AgIn₂Sr (P4/mmm)
functional: DFT (PBEsol)
remark: without LO-TO splitting
highest optical phonon frequency at Γ: 136 1/cm

GeTe₂ (P4₂/mnm)
functional: HSEsol
calculated VBM–CBM gap: 0.00 eV
expt.: GeTe2 (phase not stated): optical gap = 0.81 eV (film, annealed at 160 °C, partly crystallised, Tauc plot)

ordered MgSn₀.₅Ge₀.₅O₃ (R3), +0.75% [0001]/[112̄0] shear strain
functional: HSE06@PBE
calculated direct gap Eg,dir: 4.723 eV

rock-salt ScN
functional: DFT (r2SCAN)
bulk modulus B0: 214 GPa
expt.: bulk modulus = 221 GPa (powder, synchrotron XRD in a diamond anvil cell to 53.9 GPa)

Cd4SSeTe2 (R3m), +1.5% biaxial strain in the (0001) plane
functional: DFT (PBE)
calculated VBM–CBM gap: 0.15 eV

MgZr₃ (Pm3̄m)
functional: EAM (force field)
mean atomic volume: 22.5 Å3/atom

SnPtAlLi (F4̄3m)
functional: DFT-LDA
bulk modulus B0: 114 GPa

AgBaF3 (Pm-3m)
functional: HSE06@PBE
calculated VBM–CBM gap: 2.04 eV

CaAl2HfO6 (R32)
functional: MACE-MPA-0+D3(BJ) (machine-learned potential)
mean atomic volume: 9.9 Å3/atom

Ga₆PAs₂Sb₃ (Pm)
functional: PBEsol+D3(BJ)
remark: doubtful: it includes the strain energy of another functional's geometry
ΔHf: -0.13 eV/atom

Ba2ZrHfO6 (P4/mmm)
functional: DFT (PBE)
unit cell dimension a: 5.955 Å
unit cell dimension c: 4.210 Å
mass density: 7.122 g/cm^3
⟨dNN⟩: 2.274 Å

Zr₃CN (R3c)
functional: DFT (r2SCAN)
average DOS within approximately ±0.2 eV of the Fermi level: 0.748 states/eV per atom

Cs2CdZnO3 (Pc), +2% biaxial strain in the (100) plane
functional: DFT (PBEsol)
effective mass of electrons: 0.18 m0

Cu3Au-type Ni₃Mn
functional: r2SCAN+rVV10
average DOS within approximately ±0.2 eV of the Fermi level: 0.475 states/eV per atom
electron spin polarization in an energy window around EF: -31.72 %
largest atomic spin magnetic moment: 3.599 μ_B
expt.: ordered moment = 3.2 μB (for Mn, ordered alloy)

SnSi₂Ge₃ (I4̄m2)
functional: DFT (PBEsol)
remark: doubtful: it includes the strain energy of another functional's geometry
ΔHf: 0.07 eV/atom

high quartz (SiO₂), +3% (0001) biaxial strain
functional: DFT (PBEsol)
remark: doubtful
direction-averaged hole mass mh (harmonic mean): 2.511 m0

NiRu2 (P-3m1)
functional: DFT (PBEsol)
mean atomic volume: 12.6 Å3/atom

FeB (Pnma), uniaxial [100] strain of -4.5%, laterally clamped
functional: DFT (PBEsol)
average DOS within approximately ±0.2 eV of the Fermi level: 0.808 states/eV per atom
electron spin polarization in an energy window around EF: -82.43 %
largest atomic spin magnetic moment: 1.075 μ_B
elastic strain energy: 21.40 meV/atom
applied uniaxial stress (σ > 0 for tension): -19.87 GPa
expt.: unstrained FeB (Pnma): ordered moment = 1.1 μB (for Fe, 4 K, magnetisation)

ordered Sn₀.₂₅Ge₀.₇₅O₂ (R3̄)
functional: DFT (PBEsol)
mean atomic volume: 9.3 Å3/atom

ordered InP₀.₅As₀.₅ (P4̄m2), +1% axial strain in the [001] direction
functional: DFT (PBEsol)
unit cell dimension a: 4.214 Å
unit cell dimension c: 6.037 Å
mass density: 5.197 g/cm^3
⟨dNN⟩: 2.577 Å
shortest bond length from P to its first coordination sphere: 2.563 Å
largest P–ligand distance in the first coordination shell: 2.563 Å

MoAs₂ (C2/m), C2/m starting geometry
functional: LAK
calculated VBM–CBM gap: 0.00 eV
expt.: band gap = 0 eV (a metal, no gap)

Sc₂InN₃ (Immm)
functional: DFT (r2SCAN)
remark: doubtful: it includes the strain energy of another functional's geometry
ΔHf: -1.42 eV/atom

ordered Mg₀.₅Hg₀.₅S₅ (C2/m)
functional: GLLB-SC
remark: doubtful
direction-averaged hole mass mh (harmonic mean): 0.713 m0

ordered In₀.₅Ga₀.₅S₀.₂₅Se₀.₇₅ (P3m1), -2% (0001) biaxial strain
functional: PET-MAD-S 1.6+D3(BJ) (machine-learned potential)
remark: without LO-TO splitting
highest optical phonon frequency at Γ: 319 1/cm

Al₃In₃P₂Sb₄ (P3m1), at 2 GPa
functional: MACE-MPA-0 (machine-learned potential)
mean atomic volume: 28.4 Å3/atom

MnP-type PdGe (Pnma), +3.6% shear strain between [100] and [001]
functional: DFT (PBE)
average DOS within approximately ±0.2 eV of the Fermi level: 0.267 states/eV per atom
elastic strain energy: 5.179 meV/atom
shear component of the stress tensor: 2.730 GPa

GaAs
functional: DFT (PBE)
isotropic Poisson ratio (VRH): 0.227
empirical Vickers hardness estimate: 6.104 GPa
speed of sound (longitudinal, polycrystalline): 4.754 km/s
polycrystalline shear wave velocity: 2.827 km/s
Debye temperature from elastic constants: 324.2 K
expt.: Poisson's ratio = 0.29 (sphalerite), microindentation hardness = 721 kgf/mm², longitudinal speed of sound = 5.24 km/s, transverse speed of sound = 3.35 km/s (single crystal, 300 K, piezoelectrically active shear mode), Debye temperature = 346 K (zincblende, from elastic constants)

ordered EuGa₀.₅Al₁.₅ (R3̄m), -2.25% (0001) biaxial strain
functional: DFT (PBE)
largest atomic spin magnetic moment: 6.704 μ_B

PtZrSe₄ (P2/m)
functional: r2SCAN+rVV10
ΔHf: -0.91 eV/atom

cubic SrZrO3 (Pm-3m)
functional: WC
effective mass of electrons: 0.48 m0

ordered In₀.₅Ga₀.₂₅Al₀.₂₅As₀.₇₅P₀.₂₅ (Cm), +1.2% (001) biaxial strain
functional: DFT-LDA
calculated VBM–CBM gap: 0.36 eV

ordered Ge₀.₇₅Sn₀.₂₅ (P6₃mc)
functional: DFT (PBEsol)
remark: doubtful
average DOS within approximately ±0.2 eV of the Fermi level: 0.059 states/eV per atom